Computed values

[PBE] half-Heusler ScAuSn (space group F4̄3m, cubic): cell volume per atom = 23.0 Å³/atom; vs measured: volume 22.04 Å³/atom (diffraction)
[r2SCAN] Ni₇Cu (space group P4/mmm, tetragonal): cell volume per atom = 10.6 Å³/atom
[r2SCAN] LaMn₂TeO₆ (space group P1, triclinic): cell volume per atom = 13.3 Å³/atom
[r2SCAN] Ca3Co4Ga4 (space group I-43m): maximum local magnetic moment = 1.37 μB, saturation magnetic polarisation J_s = 0.00 T, Fermi-level spin polarization magnitude = 0.0 %, energy gain of the FM state over the most stable alternative spin configuration = -57 meV per magnetic atom
[r²SCAN+rVV10] RbCdAuS2 (space group Pcca): magnetic moment per atom = 0.00 μB/atom
[a Pourbaix diagram (r²SCAN, with tabulated energies of ions and oxides)] TlTaO₃ (space group Fd3̄m, cubic): max. dissolved or volatilized atom fraction (O and H not counted, pH 1, E = −0.7 to 0.7 V) = 50 %, V(O-containing solid products)/V(parent) at maximum ΔG_pbx over −0.7 to 0.7 V, pH 1 = 0.0, worst-case Pourbaix instability (pH = 1, E = −0.7 to 0.7 V) = 0.22 eV per atom
[PBE] KInSn₂S₆ (space group P3̄1m, trigonal): mass per unit volume = 3.35 g/cm3, energy of cohesion = 3.43 eV per atom; vs measured: KInSn2S6 (trigonal): density 3.498 g/cm³ (calculated from X-ray cell)
[r²SCAN+rVV10] CsAsCl₄ (space group P1̄, triclinic): magnetic moment per atom = 0.00 μB/atom
[r²SCAN+U] PdVAsO6 (space group P312): maximum local magnetic moment = 1.25 μB, saturation magnetic polarisation J_s = 0.00 T, energy gain of the FM state over the most stable alternative spin configuration = -40 meV per magnetic atom
[r2SCAN] CaFe₄S₂ (space group P4₂/mnm, tetragonal): maximum local magnetic moment = 2.77 μB, saturation magnetic polarisation J_s = 1.25 T, Fermi-level spin polarization magnitude = 72 %, energy gain of the FM state over the most stable alternative spin configuration = 44 meV per magnetic atom
[r2SCAN] Ba₂LaF₇ (space group P6₃/mmc, hexagonal): mass per unit volume = 5.27 g/cm3, energy of cohesion = 5.68 eV per atom
[r2SCAN] A-site-ordered perovskite YCu₃Fe₄O₁₂: enthalpy of formation = -1.58 eV per atom
[r²SCAN+rVV10] CsPdCl₃ (space group Ibam, orthorhombic): computed minimum direct band gap = 1.68 eV
[r²SCANh] BeSiP2 (space group I-42d): computed minimum direct band gap = 1.93 eV, mass per unit volume = 2.47 g/cm3, energy relative to competing phases = -156 meV per atom
[r²SCAN+rVV10] WCl₄ (space group P2₁/c, monoclinic): computed minimum direct band gap = 0.23 eV
[HSE06] Sr2CuInO3S (space group P4/nmm): magnetic moment per atom = 0.00 μB/atom
[r²SCAN+rVV10] V₂SIBr (space group P2/m, monoclinic): mass per unit volume = 4.93 g/cm3, energy relative to competing phases = 61 meV per atom, energy of cohesion = 4.29 eV per atom
[r²SCAN+D4] AuCl (space group I41/amd): mass per unit volume = 7.75 g/cm3, energy relative to competing phases = -5 meV per atom; vs measured: density 7.6 g/cm³
[r²SCAN+rVV10] Na₂CuBe₃P₃ (space group P6₃mc, hexagonal): bulk elastic modulus = 64 GPa
[r²SCAN+rVV10] Rb₂VRu₃As₄ (space group P4₂/mcm, tetragonal), spin-unpolarized: enthalpy of formation = -0.41 eV per atom
[r2SCAN] Pb₂Sn₃Te₅ (space group R3m, rhombohedral): magnetic moment per atom = 0.00 μB/atom
[r2SCAN] AlZr3O3N3 (space group R-3): cell volume per atom = 12.0 Å³/atom
[HSE06] ordered MgHf₀.₅Zr₀.₅N₂ (space group R3̄m, rhombohedral): cell volume per atom = 11.3 Å³/atom
[HSE06] SnIF (space group Pnma, orthorhombic): computed VBM–CBM gap = 2.49 eV